Calculated properties

DFT (PBEsol) run on manganese(III) oxide (Mn₂O₃) in R-3c, NM calculation finished: calculated band gap Eg = 0.00 eV [expt.: Mn2O3 (ζ, perovskite, P-1): band gap 0.45 eV (direct)]
DFT (PBEsol) run on FeB4 in Pnnm finished: calculated band gap Eg = 0.00 eV [expt.: band gap 0 eV (a metal, no gap)]
r2SCAN+D3(BJ)-ATM run on SnIn₂ZnO₆ in P-6m2, at 4.5 GPa finished: calculated band gap Eg = 0.00 eV
PBE+SOC run on rock-salt scandium nitride in Fm-3m finished: calculated band gap Eg = 0.00 eV [expt.: band gap 0.9 eV]
r2SCAN meta-GGA run on AgLi₅O₂S in P4/mmm finished: calculated band gap Eg = 2.81 eV
GW (G0W0 from PBE) run on ordered Sc₀.₅In₀.₂₅Al₀.₂₅N in Pmmm finished: calculated band gap Eg = 1.76 eV
revPBE run on alumina (Al₂O₃) in R3m, +1.5% strain along [11-20], no Poisson relaxation finished: calculated band gap Eg = 3.97 eV [expt.: unstrained Al2O3 (α (sapphire), R-3c): band gap 8.8 eV]
DFT (PBE) run on MgZnSi2O6 in Pmc21 finished: calculated band gap Eg = 4.38 eV